Computed values

Within HSE06, the (101) surface of tetragonal SnAlMg4 (space group P4/mmm) (15.4 Å film) is found to have a calculated band gap of 0.00 eV.
Within PBEsol, Mo2Sn3Te10 (space group C2/m) is found to have an E_f of -0.09 eV per atom.
The Ca(Sr) defect in monoclinic In4PdSr (space group P21/m) (1 in 4) was studied in r2SCAN (remark: doubtful), where its DOS near EF (about ±0.4 eV) equals 0.371 states/eV per atom.
The (10-10) surface of hexagonal Zr6GeSb2 (space group P-62m) (13.0 Å film) was studied in r2SCAN+SOC, where its DOS near EF (about ±0.2 eV) equals 0.800 states/eV per atom.
Within r2SCAN, the (100) surface of tetragonal NiRu4V3 (space group I4/mmm) (10.5 Å film) is found to have a mean nearest-neighbour (NN) spacing of 2.464 Å, a slab thickness between the outermost nuclei of 8.685 Å and a shortest interatomic distance d_min of 2.341 Å.
Within PBEsol, a neutral O vacancy (next to 1 Rh) in Ba4RhO6 (space group I4/mmm) (33-atom cell) is found to have a DOS near EF (about ±0.4 eV) of 0.253 states/eV per atom.
Ga2Te5 (space group Cmc21) was studied in TM, where its calculated band gap equals 0.84 eV. Experimentally, Ga2Te5 (I4/m) has a smallest direct gap of 1.36 eV (film, optical absorption corrected for scattering).
The Ge(Cd) defect in wurtzite cadmium sulfide (1 in 18) was studied in r2SCAN, where its a-axis length equals 4.169 Å, its unit-cell parameter c equals 6.787 Å, its doped-site bond distance d_avg, averaged over the 4 nearest neighbours equals 2.604 Å and its lattice volume change on a per-atom basis equals 0.550 %.